Simulation summary

- rhombohedral TiBaO$_{3}$, +1% biaxial strain parallel to (0001): DFT (PBEsol) E(ε) − E(0) 2.434 meV/atom, average in-plane normal stress (+ tensile, − compressive) 3.127 GPa
- stishovite (SiO$_{2}$), ε_[100] = +2%, uniaxial: RPBE+D3 volume 8 Å3/atom; vs lab value: unstrained SiO2 (P42/mnm): volume 7.75 Å³/atom (diffraction)
- fluorite CdF$_{2}$, biaxially strained by +1.6% in the (001) plane, cell otherwise fixed: DFT (PBEsol) E(ε) − E(0) 4.969 meV/atom, average in-plane normal stress (+ tensile, − compressive) 3.759 GPa
- rock-salt CsCl in Fm$\bar{3}$m, No. 225: revTPSS volume 44 Å3/atom; vs lab value: volume 43.24 Å³/atom (diffraction)